## tungsten molybdenum oxide (WMoO6) [P4cc]
SevenNet-l3i5 (machine-learned potential) results
atomic volume: 14.4 Å3/atom

## lithium barium phosphide (Li4BaP2) [I41/amd]
DFT (PBEsol) results
atomic volume: 24.5 Å3/atom

## mercury telluride (HgTe) [F-43m]
SevenNet-l3i5+D3(BJ) (machine-learned potential) results
atomic volume: 35.2 Å3/atom
experiment: volume = 33.85 Å³/atom (diffraction)

## hafnium zirconium titanium nitride (HfZrTiN3) [C2]
SevenNet-0 (machine-learned potential) results
atomic volume: 11.3 Å3/atom

## tungsten titanium molybdenum sulfide (WTiMo2S8) [P-6m2], Ar_{i}⁰ center, 36-atom supercell, elemental reference states
MACE-MPA-0 (machine-learned potential) results
remark: doubtful: it includes the strain energy of another functional's geometry
defect formation energy: 2.08 eV

## zirconium cobalt hydride (ZrCoH3) [Cmcm]
r²SCAN+rVV10 results
electronic density of states near the Fermi level (within about 0.2 eV): 0.306 states/eV per atom
electron spin polarization in an energy window around EF: -51.11 %
max. atomic spin moment ms: 1.079 μ_B

## barium strontium niobium oxide (BaSr2Nb3O9) [P-3m1]
DFT (PBEsol) results
formation enthalpy: -2.96 eV per atom

## magnesium zinc telluride (MgZn4Te5) [R3m]
DFT (PBE) results
atomic volume: 30.5 Å3/atom

## Rh6B2Sn5 [P-62m], C_{B} center (site 1 of 2), on 1 of 4 sublattice sites
DFT (PBEsol) results
electronic density of states near the Fermi level (within about 0.4 eV): 0.323 states/eV per atom

## WMo2 intermetallic [Cmcm], (001) surface plane, 4.4 Å thick
DFT (r2SCAN) results
electronic density of states near the Fermi level (within about 0.2 eV): 0.900 states/eV per atom

## WMoSe4 [C2/m]
r²SCAN+rVV10 results
remark: doubtful: it includes the strain energy of another functional's geometry
formation enthalpy: -0.67 eV per atom

## SiO2 [P1], F_{i}⁰ center, oxygen-rich, 24 atoms/cell
DFT (r2SCAN) results
remark: doubtful: it includes the strain energy of another functional's geometry
defect formation energy: -0.49 eV

## SnSi3C4 [P-43m], Ga_{Sn} center, on 1 of 8 sublattice sites
DFT (r2SCAN) results
max. atomic spin moment ms: 0.053 μ_B

## In4ScAlAs5N [P3m1]
PET-MAD-S 1.6 (machine-learned potential) results
second-order elastic constant C44: 5.69 GPa
Γ-point frequency of the computational cell's topmost phonon branch: 717.2 1/cm
enthalpy of mixing ΔH_mix from the P3m1 end members In4ScAlN6 and In4ScAlAs6: 104.0 meV atom⁻¹

## MoGeSi [I4mm], (100) surface, 8.2 Å film
optB88-vdW results
vacuum work function: 4.86 eV

## gallium aluminum antimonide (GaAl2Sb3) [P3m1], Hg_{Al} center (site 1 of 4), 6.25% Hg-doped
SCAN results
remark: doubtful
cell spin magnetic moment: 0.432 μ_B
max. atomic spin moment ms: 0.035 μ_B

## VMoN2 [P-3m1]
DFT (LDA) results
atomic volume: 9.0 Å3/atom

## SiGe [P3m1], B_{Si} center (site 5 of 6), 4.17% B-doped
DFT (PBEsol) results
a-axis length: 3.908 Å
c: 19.11 Å
average of the 4 shortest interatomic distances from the doping site: 2.132 Å
change in cell volume per atom: -1.762 %

## CaYAgGe [C2/m]
DFT (PBE) results
electronic density of states near the Fermi level (within about 0.2 eV): 0.626 states/eV per atom

## SnGe2Si9 [P31m]
GFN1-xTB (tight binding) results
compression modulus: 82 GPa

## PtPdGeSi [Pmn21]
PET-MAD-S 1.6 (machine-learned potential) results
atomic volume: 15.6 Å3/atom

## Cd3SSeTe [P3m1], (11-20) surface plane, 4.3 Å thick
hybrid DFT (HSE06) results
calculated band gap: 2.89 eV

## Zn2Hg6SeSTe6 [R3m]
DFT (PBEsol) results
atomic volume: 30.9 Å3/atom

## WMoS2Se2 [Pm]
optB86b-vdW results
hole effective mass mh* harmonically averaged over directions: 0.846 m0

## SnGeS2Se2 [P2/m], freestanding sheet, 1-layer
PBE+D3(BJ) results
formation enthalpy: -0.25 eV per atom

## defect chalcopyrite ZnIn2Te4
DFT (PBE) results
hole effective mass mh* harmonically averaged over directions: 0.197 m0

## Ca2CuO2Br2, Se_{Br} center in a sheet, on 1 of 8 sublattice sites
r²SCAN+SOC results
remark: doubtful
vacuum work function: 5.74 eV

## ullmannite-type PdSbS
DFT (PBE) results
a-axis length: 6.267 Å
density: 7.024 g/cc
average nearest-neighbor distance: 2.538 Å
shortest interatomic contact: 2.525 Å
experiment: a = 6.185 Å

## zinc gallium sulfide (ZnGa2S4) [I-42m], (101) surface plane, 14.0 Å thick
DFT (PBEsol) results
EA: 4.43 eV

## Mn2IrPt intermetallic [C2/m], (001) surface plane, 4.3 Å thick
revPBE results
remark: not the ground state; doubtful: it includes the strain energy of another functional's geometry
surface formation energy: 1.38 J m⁻²

## HfSn2S5Se [Cm], freestanding sheet, 1-layer
r²SCAN+D3(BJ) results
remark: doubtful
EA: 5.55 eV

## NiIBr, freestanding sheet
DFT (PBEsol) results
remark: doubtful
valence band maximum below the vacuum level: 4.92 eV